{"compound": "Zn2Al", "space_group": "C2/m, No. 12", "system": "fixed Au2Al cell", "method": "PET-OMAD-S (machine-learned potential)", "remark": "without LO-TO splitting", "ω_max(Γ) [1/cm]": 238}
{"compound": "ordered MgHf0.5Zr0.5N2", "space_group": "P2/m, No. 10", "method": "AM05", "directional harmonic mean hole mass ⟨1/mh*⟩⁻¹ [mₑ]": 0.467}
{"compound": "Zn5CdS4Te2", "space_group": "Cm", "method": "r²SCAN", "remark": "doubtful", "directional harmonic mean hole mass ⟨1/mh*⟩⁻¹ [mₑ]": 0.554}
{"compound": "HfTaW2C4", "space_group": "Cmmm, No. 65", "method": "r²SCAN", "density [g/cm³]": 14.65, "mean NN distance [Å]": 2.207, "unit-cell parameter a [Å]": 6.304, "unit cell dimension b [Å]": 8.869, "c-axis length [Å]": 3.144, "W-site bond length averaged over the 6 nearest neighbours [Å]": 2.223}
{"compound": "KBaHgAs", "space_group": "F-43m, No. 216", "method": "LDA (VWN)", "directional harmonic mean hole mass ⟨1/mh*⟩⁻¹ [mₑ]": 0.466}
{"compound": "MgIr3", "space_group": "Imm2, No. 44", "system": "under biaxial strain of -1.5% in the (001) plane", "method": "PBEsol", "average volume per atom [Å³ per atom]": 14}
{"compound": "ordered ZnS0.75Se0.25", "space_group": "Pmm2, No. 25", "method": "PET-MAD-S 1.6 (machine-learned potential)", "remark": "without LO-TO splitting", "ω_max(Γ) [1/cm]": 327}
{"compound": "AlBN2", "space_group": "R3m, No. 160", "system": "under uniaxial strain of +0.75% in the [0001] direction", "method": "PBEsol", "energy difference ΔE with respect to the unstrained lattice [meV per atom]": 0.908, "axial stress under uniaxial loading (tensile positive) [GPa]": 4.855}
{"compound": "Nb3Te4", "space_group": "P63/m", "method": "HSE06", "electronic DOS in a window of about ±0.4 eV centered on the Fermi energy [states/eV per atom]": 0.291}
{"compound": "Mg4VO5", "space_group": "I4/m", "method": "r²SCAN", "remark": "not the ground state", "enthalpy of formation [eV per atom]": -2.8}
{"compound": "ordered CuGa0.5Al0.5O2", "space_group": "P-3m1, No. 164", "system": "under 8 GPa pressure", "method": "HSEsol", "calculated band gap [eV]": 3.0, "measured": "CuGa0.5Al0.5O2 (alloy, R-3m) at ambient pressure: band gap = 2.84 eV (optical absorption)"}
{"compound": "ordered Zn2Se0.5S0.5Po", "space_group": "I-4, No. 82", "system": "under uniaxial strain of +1% in the [110] direction", "method": "PBEsol", "minimum optical phonon frequency ω_min at the Γ point (imaginary modes negative) [1/cm]": 48.72}